{"formula": "α-Sr₂VO₄", "xc": "PET-OMat-S (machine-learned potential)", "volume [Å³/atom]": 13.9, "experimental value": "volume 13.22 Å³/atom (diffraction)"}
{"formula": "NaBe₂BO₃F₂", "sg": "R32, no. 155", "xc": "r2SCAN", "remark": "doubtful: it relaxed to a cell whose proportions differ from the given one's by over 8%", "volume [Å³/atom]": 9.8, "experimental value": "NaBe2BO3F2 (C2): volume 10.66 Å³/atom (diffraction)"}
{"formula": "PtTe", "sg": "R3̄m, no. 166", "case": "+2% biaxial strain parallel to (0001)", "xc": "PBE+D3(BJ)", "density of states within about 0.2 eV of the Fermi level [states/eV per atom]": 0.496, "mean Fermi velocity [10⁵ m/s]": 7.883, "energy relative to the unstrained cell [meV/atom]": 8.354, "mean in-plane stress, positive in tension [GPa]": 3.112}
{"formula": "HfTiN₂", "sg": "P4/mmm, no. 123", "xc": "LDA", "volume [Å³/atom]": 10.3}
{"formula": "Ge₃Si", "sg": "P4̄m2, no. 115", "case": "+1.5% shear deformation between [100] and [001]", "xc": "PBE", "energy relative to the unstrained cell [meV/atom]": 0.984, "shear stress [GPa]": 0.905}
{"formula": "GdMn₄P₁₂", "sg": "Im3̄, no. 204", "xc": "PBE+U", "largest spin moment on one atom [μB]": 6.950}
{"formula": "CsNaSe", "sg": "P4/nmm, no. 129", "xc": "GW (G0W0 from PBE)", "calculated band gap [eV]": 3.22}
{"formula": "CdZn6Se3Te4", "sg": "R3m", "xc": "r2SCAN", "lattice constant a [Å]": 4.228, "lattice constant c [Å]": 72.86, "density [g/cm³]": 5.529, "mean distance to the nearest neighbour [Å]": 2.552}